Computed values

* Mg2RhB6 (Pmma): r2SCAN cell volume per atom 9.3 Å^3/atom
* HfGeTe4 (Pmn21): r2SCAN+rVV10 cell volume per atom 31.4 Å^3/atom [measured: HfGeTe4 (Cmc21): volume = 29.03 Å³/atom (290 K, diffraction)]
* BiS2 (C2/m): r2SCAN+D4 cell volume per atom 24.2 Å^3/atom
* Rb2PtH2I2 (Pmm2): r2SCAN+rVV10 cell volume per atom 31.3 Å^3/atom
* ScVNi6 (#194): r2SCAN cell volume per atom 11.5 Å^3/atom
* bismuth(III) chloride (#62): r2SCAN+D4 cell volume per atom 30.2 Å^3/atom [measured: BiCl3 (Pna21): volume = 27.58 Å³/atom (diffraction)]
* Mg2CuAl3 (#166): r2SCAN cell volume per atom 16.9 Å^3/atom
* Y3Zn11 (Immm): r2SCAN+rVV10 cell volume per atom 17.2 Å^3/atom
* Li2LuGa (Fm-3m): r2SCAN cell volume per atom 16.8 Å^3/atom
* niobia (#141): r2SCAN cell volume per atom 13.8 Å^3/atom [measured: Nb2O5 (C2/c): volume = 11.91 Å³/atom (diffraction)]
* chalcopyrite silver gallium ditelluride: r2SCAN cell volume per atom 30.7 Å^3/atom [measured: volume = 29.51 Å³/atom (diffraction)]
* TiBe12 (I4/mmm): r2SCAN cell volume per atom 8.6 Å^3/atom
* LiLa2FeO6 (#148): r2SCAN cell volume per atom 11.2 Å^3/atom
* disodium selenate (#70): r2SCAN cell volume per atom 13.8 Å^3/atom [measured: volume = 13.94 Å³/atom (diffraction)]
* CuAuBi2 (#164): r2SCAN cell volume per atom 23.5 Å^3/atom
* c-sodium tetrathiophosphate: r2SCAN+rVV10 cell volume per atom 20.7 Å^3/atom [measured: Na3PS4 (P-421c): volume = 21.44 Å³/atom (300 K, diffraction)]
* MnPd2As (Fm-3m): r2SCAN cell volume per atom 15.3 Å^3/atom
* Ga2OSe2 (#8): r2SCAN+rVV10 cell volume per atom 22.0 Å^3/atom
* Y2S (R-3m): r2SCAN cell volume per atom 26.0 Å^3/atom
* LuCCl (#12): r2SCAN+rVV10 cell volume per atom 18.4 Å^3/atom
* antifluorite potassium chloroplatinate: r2SCAN cell volume per atom 26.1 Å^3/atom [measured: volume = 25.28 Å³/atom (120 K, diffraction)]
* Rb5Na3Te4 (#6): r2SCAN+rVV10 cell volume per atom 37.9 Å^3/atom
* AcRu2As2 (#139): r2SCAN cell volume per atom 20.2 Å^3/atom
* Hf5CuSb3 (#193): r2SCAN+rVV10 cell volume per atom 19.8 Å^3/atom
* RbNaSeO3 (#186): r2SCAN+rVV10 cell volume per atom 16.5 Å^3/atom
* Na2MoO3S (#11): r2SCAN+rVV10 cell volume per atom 17.0 Å^3/atom
* RbAu3Te2 (#164): r2SCAN cell volume per atom 34.1 Å^3/atom
* CsRbPb2F6 (R3): r2SCAN cell volume per atom 21.4 Å^3/atom
* bismuth orthovanadate (#9), without spin polarization: r2SCAN+D3 cell volume per atom 12.4 Å^3/atom [measured: BiVO4 (Pbcn): volume = 13.44 Å³/atom (diffraction)]
* LiMnF4 (#14): r2SCAN+U cell volume per atom 10.9 Å^3/atom
* BaMgIn3 (#119): r2SCAN cell volume per atom 29.5 Å^3/atom
* NaLiZn2P2 (#26): r2SCAN+rVV10 cell volume per atom 15.9 Å^3/atom